Cs3YF6 (I4/mmm): calculated and measured properties

Volume: calculated: DFT-HSE06 26.53 Å³/atom; AFQMC on the volume (with the RPA's size correction) 24.63 Å³/atom; r2SCAN0 25.18 Å³/atom; rev-vdW-DF2 25.22 Å³/atom; r2SCAN+rVV10 24.38 Å³/atom; DFT-r2SCAN 25.3 Å³/atom | measured: 23.21 Å³/atom (diffraction)